crystal, space group, system, functional, remark, result, observed
CdI2-type FeBr₂, "P3̄m1, No. 164", -, DFT (LDA), -, cell volume per atom 22.6 Å3/atom, "volume 25.63 Å³/atom (293 K, diffraction)"
Fe5Co6Pt2Ni, P4mm, -, DFT (PBEsol), -, N(E) within ~0.4 eV of EF 0.832 states/eV per atom; degree of spin polarisation around EF -54.93 %; maximum site-projected spin moment 2.766 μ_B, -
ordered Hf₀.₇₅Ti₀.₂₅O₂, "Amm2, No. 38", -, DFT (PBEsol), doubtful, direction-averaged hole mass mh (harmonic mean) 1.511 m₀, -
MgZnTe2, P3m1, -, HSE06@PBE, -, "computed direct gap Eg,dir 1.972 eV", -
MnZn₄S₅, "P3m1, No. 156", -, DFT (PBEsol), -, direction-averaged hole mass mh (harmonic mean) 0.673 m₀; maximum site-projected spin moment 4.464 μ_B, -
Mg₃Zn₂CdS₃Se₃, "P31m, No. 157", -, GLLB-SC, -, electron band mass 0.19 m₀, -
WCo₂Al, "Fm3̄m, No. 225", ferromagnetic (110) sheets with alternating magnetization, SCAN, -, N(E) within ~0.4 eV of EF 0.436 states/eV per atom; maximum site-projected spin moment 1.287 μ_B, -
In5N2P3, Imm2, -, MACE-MPA-0 (machine-learned potential), -, cell volume per atom 21.7 Å3/atom, -